With DFT-PBEsol, we obtain for the (11-20) facet of Si2CGe (space group R3m, No. 160) (film thickness 6.8 Å) a mean density of states in a window of roughly ±0.2 eV centred on EF of 0.300 states/eV per atom.
Calculations on MnC2O6 (space group P21/c) with LDA+U yield a magnetization M of 0.33 μB per atom.
With DFT-PBEsol, we obtain for the (100) facet of Tl2ZnGeSe4 (space group I-42m, No. 121) (film thickness 11.9 Å) an average nearest-neighbor distance ⟨dNN⟩ of 2.597 Å, a film thickness t from the outermost nuclear positions of 10.43 Å and a minimum nearest-neighbour distance of 2.357 Å.
With DFT-PBEsol, we obtain for Al4Sb3P (space group P-42m, No. 111) (ε_biaxial = -1%, strain plane (001)) a unit cell dimension a of 5.929 Å and a cell length c of 6.048 Å.
With DFT-PBEsol, we obtain for La2OSeS (space group Pmn21, No. 31) a mean bond length at the Se site for 3-fold coordination of 3.027 Å.
Calculations on the (0001) surface of alpha-B (space group R-3m) (8.3 Å film) with PET-OMAD-S (machine-learned potential) yield an E_surf of 3.45 J m-2.
Calculations on the neutral point defect Al_Cu in CoCuAl2 (space group P4/mmm, No. 123) (32 atoms per supercell) with DFT (LDA) yield a mean density of states in a window of roughly ±0.4 eV centred on EF of 0.449 states/eV per atom, a net spin magnetic moment per cell of 0.009 μB and a maximum local spin moment of 0.001 μB.
Calculations on the (110) facet of Sc2AlN3 (space group I4/mmm, No. 139) (film thickness 8.8 Å) with r²SCANh yield a computed lowest direct band-gap energy E_dir of 1.851 eV.
Calculations on YInSi2O7 (space group C2, No. 5) with DFT-PBEsol (remark: doubtful: it includes the strain energy of another functional's geometry) yield an energy relative to the composition-weighted average of In2Si2O7 and Y2Si2O7 in their C2/m forms of 3.200 meV atom⁻¹.
Calculations on the (11-20) facet of YTe (space group P63/mmc, No. 194) (film thickness 10.6 Å) with PBE+D2 yield a computed bandgap of 0.00 eV. In experiments on bulk YTe (Fm-3m), the band gap is 0 eV (a metal, no gap).
Calculations on an atomically thin sheet of GeSb2Se2Te2 (space group R3m, No. 160) (2-layer slab) with hybrid DFT (HSE06) (remark: doubtful) yield a work function Φ of 6.34 eV.
With DFT-PBEsol, we obtain for HfZr2N3 (space group Immm, No. 71) an E_form of -1.92 eV/atom.
Calculations on the (010) facet of PtNiGe2 (space group Pmc21, No. 26) (film thickness 12.1 Å) with DFT-PBE yield a mean density of states in a window of roughly ±0.2 eV centred on EF of 0.561 states/eV per atom.
Calculations on the neutral point defect v_Si (site 8 of 9) in SnSi9 (space group Cm, No. 8) (30 atoms per supercell) with RPBE (remark: doubtful: the moment doesn't fit the electron count, so bands are partly filled on this k-mesh) yield a net spin magnetic moment per cell of 0.673 μB and a maximum local spin moment of 0.289 μB.
With HSE06@PBE, we obtain for the (001) surface of monoclinic ZrO2 (space group P21/c) (10.4 Å film) a computed bandgap of 5.47 eV. When bulk ZrO2 (P21/c) is measured, the band gap is 5.5 eV.
With PBE+D3(BJ), we obtain for an atomically thin sheet of InS (space group R3m, No. 160) (4-layer slab) a computed lowest direct band-gap energy E_dir of 1.018 eV. As measured, bulk InS (β, orthorhombic) has a smallest direct gap of 2.58 eV.
With DFT-PBE, we obtain for BiSeI (space group Pnma, No. 62) an E_form of -0.49 eV/atom. When it is measured, the formation enthalpy is -102.4 kJ/mol (powder, 298 K, EMF with an ionic-liquid electrolyte).
Calculations on the neutral point defect v_O (site 3 of 4) in Mg5Cd2O7 (space group C2/m, No. 12) (pure-element reservoirs, 42-atom supercell) with DFT-PBEsol yield a formation enthalpy of 5.26 eV.
Calculations on an atomically thin sheet of SnBiSbTe4 (space group C2/m, No. 12) (1 layer thick) with DFT-PBE yield a directionally averaged hole effective mass (harmonic mean) of 0.188 m_0.
With PBE0@PBE, we obtain for the (11-20) facet of CdZnTe2 (space group R3m, No. 160) (film thickness 6.6 Å) a computed lowest direct band-gap energy E_dir of 3.086 eV.
With PET-MAD-S 1.6 (machine-learned potential), we obtain for BaSrBi (space group I4/mmm) an E_form of -0.95 eV/atom.
With DFT-PBE, we obtain for SrZrPd4Ga4 (space group Cmm2, No. 35) a mean density of states in a window of roughly ±0.4 eV centred on EF of 0.592 states/eV per atom.
Calculations on the (11-20) surface of MgZnO2 (space group P3m1) (8.2 Å film) with DFT (r2SCAN) yield an E_vac − E_VBM of 5.87 eV.
Calculations on Sb substituting for Sn in SnGe6C (space group P3m1) (1 in 4) with DFT-PBE (remark: doubtful: it includes the strain energy of another functional's geometry) yield a substitutional energy of 0.90 eV.